First-principles data

InBiC3N6 (R3c), tin-on-bismuth substitution, 1 in 4; HSE03; calculated widest band gap in the vicinity of the Fermi level 1.610 eV; calculated ε(lowest unoccupied) − ε(highest occupied) 0.590 eV; total magnetization of the cell 1 μB; highest spin moment of any atom 0.185 μB
SiSn (Pm); PET-OMAD-S (machine-learned potential); V/N 26.7 Å^3/atom
(11-20) CdZnSe<sub>2</sub> surface (R3m, rhombohedral), 8.3 Å film; r2SCAN; electron affinity 3.98 eV
hafnium titanate (HfTiO<sub>4</sub>) (Pmn2<sub>1</sub>, orthorhombic), (100) surface plane, 7.8 Å film; PBE; mean nearest-neighbour distance 1.854 Å; extent of the slab's atomic coordinates along the surface normal 6.236 Å; min. internuclear distance 1.796 Å
Ir2NiSi6 (I4/mmm); vdW-DF-cx; density of electronic states g(E) within roughly 0.2 eV on either side of the Fermi level 0.266 states/eV per atom
Nb<sub>6</sub>GaGe (Pm-3, cubic); PBE; calculated VBM–CBM gap 0.00 eV
In<sub>2</sub>CO (P3m1, trigonal); SevenNet-l3i5 (machine-learned potential); lowest optical phonon frequency at Γ (imaginary shown as negative) 83.75 1/cm
BiRuO<sub>3</sub> (R3c, rhombohedral), substitutional Mg on the Bi site (Mg<sub>Bi</sub>), 1 in 6; PET-OMAD-S (machine-learned potential); substitution energy -2.59 eV
Ag<sub>2</sub>CuNiIn<sub>8</sub> (P422, tetragonal); PBE; V/N 21.7 Å^3/atom
Hf<sub>4</sub>PtS<sub>8</sub>Se<sub>2</sub> (Cm, monoclinic), 2D sheet, 1 layer; PBE+D3(BJ); E<sub>vac</sub> − E<sub>VBM</sub> 5.82 eV
CaPbS2 (R-3m), (11-20) surface, 8.1 Å film; PBE; electron affinity 2.51 eV
HfPd<sub>2</sub> (I4/mmm, tetragonal), neutral vacancy on the Hf sublattice (V<sub>Hf</sub>), under +2.4% of biaxial strain in the (001) plane, 27-atom cell, Pd-rich; SevenNet-l3i5 (machine-learned potential) (remark: doubtful); energy of formation 0.54 eV
rock-salt SnTe (Fm-3m), (001) surface, 9.4 Å film; HSEsol; calculated VBM–CBM gap 0.51 eV; vs experiment: bulk SnTe (NaCl type, Fm-3m): band gap = 0.18 eV (at L)
(110) rocksalt strontium telluride surface, 7.1 Å film; RPBE; electron affinity 2.65 eV; vs experiment: SrTe (Fm-3m): electron affinity = 2.4 eV (temperature dependence of conductivity and thermionic emission)
AlBCO (P3m1), sheet, 5 layers; r2SCAN; calculated VBM–CBM gap 0.00 eV
antimony telluride (Sb<sub>2</sub>Te<sub>3</sub>), 2D sheet; PBE; electron affinity 4.35 eV
hexagonal Pd<sub>2</sub>Ge; r2SCAN; formation energy per atom -0.53 eV/atom
H4MgCdO4 (C2/m), sheet, 1 layer; PBEsol+D3(BJ); E<sub>vac</sub> − E<sub>VBM</sub> 4.16 eV
(001) pyrite-type ruthenium diselenide surface, 5.9 Å film; PBE; E<sub>vac</sub> − E<sub>VBM</sub> 4.77 eV
WGe<sub>2</sub>SiO<sub>8</sub> (Cmm2, orthorhombic), neutral vacancy on the O sublattice (V<sub>O</sub>) (site 3 of 4), 24-atom cell; PBE; density of electronic states g(E) within roughly 0.4 eV on either side of the Fermi level 0.238 states/eV per atom
(110) eta-AuSn<sub>4</sub> surface (Ccce, orthorhombic), 11.5 Å film; r2SCAN+rVV10; E<sub>vac</sub> − E<sub>F</sub> 4.28 eV
LuYIr6B2C2 (P-6m2); RPBE; formation energy per atom -0.29 eV/atom
AlGaB3N2P3 (Cm); PBEsol; density of electronic states g(E) within roughly 0.4 eV on either side of the Fermi level 0.126 states/eV per atom
TaGa3 (I4/mmm), Ge substituting for Ga (site 1 of 2), 1 in 27; PBEsol; density of electronic states g(E) within roughly 0.4 eV on either side of the Fermi level 0.291 states/eV per atom
zinc tin phosphide (ZnSnP<sub>2</sub>) (P-4m2, tetragonal), substitutional Te on the P site (Te<sub>P</sub>), 1 in 16; PBEsol+D3(BJ); calculated widest band gap in the vicinity of the Fermi level 0.233 eV; calculated ε(lowest unoccupied) − ε(highest occupied) 0.000 eV; vs experiment: undoped ZnSnP2 (I-42d): band gap = 1.45 eV (298 K)
chromium tantalate (CrTaO<sub>4</sub>) (Cmmm, orthorhombic), (100) surface plane, 6.5 Å film; PBE; surface energy 1.26 J m⁻²
monoclinic SnGeSc2Te5 (Cm); PET-MAD-S 1.6 (machine-learned potential); maximum phonon frequency at Γ (simulation cell) 210.7 1/cm
CsOs<sub>2</sub>O<sub>6</sub> (I4<sub>1</sub>/amd, tetragonal), neutral vacancy on the Cs sublattice (V<sub>Cs</sub>), 36-atom cell; PBE; density of electronic states g(E) within roughly 0.4 eV on either side of the Fermi level 0.603 states/eV per atom
WMoSSe<sub>3</sub> (P3m1, trigonal), neutral vacancy on the Mo sublattice (V<sub>Mo</sub>), 24-atom cell, from the pure elements; rev-vdW-DF2; energy of formation 4.84 eV
FeRh, (110) film, about 10 Å thick; LDA; density of electronic states g(E) within roughly 0.2 eV on either side of the Fermi level 0.968 states/eV per atom; spin polarization near the Fermi level -56.89 %; highest spin moment of any atom 3.233 μB
LiAlO2 (P41212), (001) surface, 7.9 Å film; PW91 (remark: doubtful: it includes the strain energy of another functional's geometry); surface energy 1.75 J m⁻²
Si2CGe (P3m1), N substituting for C (site 2 of 2), 1 in 8; LDA (remark: doubtful: it includes the strain energy of another functional's geometry); substitution energy -0.84 eV